First-principles data

RbGaRh2Se6 in C2/m
functional: r²SCAN+rVV10
enthalpy of formation: -0.60 eV per atom

O7Re2Sr3 in I4/mmm
functional: r²SCAN+rVV10
enthalpy of formation: -2.50 eV per atom

AgPd3Sn8 in Pm-3m
functional: DFT (r2SCAN)
enthalpy of formation: -0.22 eV per atom

OV in Cmc21
functional: r²SCAN+U+rVV10
enthalpy of formation: -2.10 eV per atom
experimental value: OV (Fm-3m): formation enthalpy -426.38 kJ/mol

AlPt in P63/mmc
functional: DFT (PBE)
enthalpy of formation: -0.90 eV per atom
experimental value: AlPt (P213): formation enthalpy -199.9 kJ/mol (quoted from the de Boer and Pretorius compilations)

Au3CuMn5 in Amm2
functional: DFT (r2SCAN)
enthalpy of formation: -0.27 eV per atom

Ba2PbPd2 in Fdd2
functional: DFT (r2SCAN)
enthalpy of formation: -0.68 eV per atom

Gd3P4Pd2 in R-3m
functional: DFT (r2SCAN)
enthalpy of formation: -1.35 eV per atom

CoNi4O8 in C2/m
functional: r²SCAN+U
enthalpy of formation: -0.93 eV per atom

K3YbV2O8 in P-3m1
functional: DFT (r2SCAN)
enthalpy of formation: -2.72 eV per atom

Cl6CrPd in P2/c
functional: r²SCAN+U
enthalpy of formation: -0.99 eV per atom

I2Mo3Se2 in P1, spin polarisation off
functional: DFT (r2SCAN)
enthalpy of formation: -0.51 eV per atom

Ca2Hf5O12 in P-1
functional: DFT (PBE)
enthalpy of formation: -3.37 eV per atom

CoF3He in I41/amd
functional: r²SCAN+U
enthalpy of formation: -1.67 eV per atom

PaBr4 in I41/amd
functional: DFT (r2SCAN)
enthalpy of formation: -1.72 eV per atom
experimental value: formation enthalpy -826.9 kJ/mol, or -1.714 eV/atom (298 K, solution calorimetry)

Ni2SiTa4Ti2 in I4/mcm
functional: DFT (r2SCAN)
enthalpy of formation: -0.38 eV per atom